DFT results

r²SCAN predicts that ZrTi3As2 in I4mm has a volume of 17 Å³ per atom. r²SCAN predicts that rhombohedral HfFe3Co8Ga4 in R-3m, #166 has a volume of 12 Å³ per atom. r²SCAN gives Ni4Rh in I4/mmm a volume of 11 Å³ per atom. r²SCAN predicts that Zn2CrN3 in Cmc21 has a volume of 11 Å³ per atom. r²SCAN+rVV10 gives Ga2MoO6 in P42/mnm a volume of 10 Å³ per atom. r²SCAN gives alpha-ZrSi in Pnma a volume of 18 Å³ per atom. Experimentally, ZrSi (Pnma) has a volume of 17.41 Å³/atom (diffraction). r²SCAN+rVV10 predicts that realgar (As4S4) in P21/c has a volume of 25 Å³ per atom. In experiments on As4S4 (P21/c), the volume is 25.04 Å³/atom (diffraction). r²SCAN predicts that tetragonal YIn2Pb in P4/mmm, #123 has a volume of 26 Å³ per atom. r²SCAN gives tetragonal Mn6FeZnN2 in P4/mmm, #123 a volume of 12 Å³ per atom. r²SCAN gives monoclinic DyFeAl4 in P21/m, #11 a volume of 17 Å³ per atom. r²SCAN gives B1 yttrium nitride a volume of 15 Å³ per atom. In the lab, it shows a volume of 14.65 Å³/atom (diffraction). r²SCAN+rVV10 gives triclinic CaAs2P in P-1, #2 a volume of 22 Å³ per atom. r²SCAN+U predicts that triclinic Zn2V4O9 in P-1, #2 has a volume of 10 Å³ per atom. r²SCAN predicts that tetragonal PdPt3 in I4/mmm, #139 has a volume of 15 Å³ per atom. optB86b-vdW predicts that monoclinic TeBr in C2/m, #12 has a volume of 33 Å³ per atom. r²SCAN predicts that Sc2Al in P63/mmc has a volume of 21 Å³ per atom.